Computed values

With DFT-PBEsol, we obtain for AuLaBaTe3 (space group Cmcm, no. 63) a speed of sound (shear waves, polycrystal) of 1.373 km s⁻¹ and a Θ_D (elastic) of 143.9 K.
With DFT-r2SCAN, we obtain for ZnMg3S2Te2 (space group R3m, no. 160) a volume of 26.8 Å^3/atom.
Calculations on ZrSrSi2O7 (space group C2, no. 5) (+2% biaxial strain in the (001) plane) with r²SCAN+D3(BJ) yield an energy relative to the unstrained structure of 6.540 meV per atom and a direction-averaged in-plane stress σ_ip (positive for tension) of 4.092 GPa.
Calculations on HfZr3C4 (space group Cmmm) with DFT-HSE06 yield a volume of 12.8 Å^3/atom.
With PET-MAD-S 1.6+D3(BJ) (machine-learned potential), we obtain for KRb4H5 (space group R-3m, no. 166) a volume of 25.0 Å^3/atom.
Calculations on PdMg5 (space group P4/mmm, no. 123) with DFT-r2SCAN yield a theoretical density of 3.135 g/cm^3, an average nearest-neighbor distance ⟨d_NN⟩ of 2.926 Å, a lattice constant a of 3.255 Å, a lattice parameter c of 11.39 Å and a mean Pd-site bond distance (CN = 8) of 2.736 Å.
Calculations on CuBS2 (space group I-42d, no. 122) (+1% biaxial strain in the (110) plane) with HSE03 yield a calculated min. direct gap of 2.625 eV. As measured, unstrained CuBS2 (I-42d) has a band gap of 3.61 eV (powder, UV-Vis diffuse reflectance).
With DFT-r2SCAN, we obtain for Zn2Cd3MgS6 (space group P3m1, no. 156) an E_f of -1.00 eV atom⁻¹.
With DFT-HSE06, we obtain for HgCd2S2Te (space group Cm, no. 8) a lattice constant a of 4.328 Å, a unit-cell edge length b of 6.097 Å, a lattice parameter c of 7.492 Å, a theoretical density of 5.977 g/cm^3, an average nearest-neighbor distance ⟨d_NN⟩ of 2.598 Å and an average distance from Te to its 4 nearest neighbors of 2.811 Å.
Calculations on Hf4Te3Se (space group C2, no. 5) with DFT-PBEsol yield a volume of 21.8 Å^3/atom.
With WC, we obtain for AgBa2As (space group R3m, no. 160) an E_f of -0.70 eV atom⁻¹.
With DFT-r2SCAN, we obtain for 15R-carborundum (+1.6% uniaxial strain along [11-20]) a volume of 10.5 Å^3/atom. Measurements on unstrained SiC (P3m1) find a volume of 10.34 Å³/atom (diffraction).
Calculations on Sn2AsTe (space group R-3m) with SevenNet-0 (machine-learned potential) (remark: without LO-TO splitting) yield a highest optical phonon frequency at Γ of 121 cm⁻¹.
Calculations on GaInAg2TeSe3 (space group P1, no. 1) with DFT-r2SCAN yield a volume of 27.9 Å^3/atom.
With DFT-PBEsol, we obtain for WPd2 (space group Immm) (+3% biaxial strain in the (001) plane) a calculated electronic band gap of 0.00 eV.
Calculations on BiOsBa2O6 (space group R-3, no. 148) (at 1.5 GPa) with DFT-HSE06 (remark: not the ground state; without LO-TO splitting) yield a highest optical phonon frequency at Γ of 766 cm⁻¹.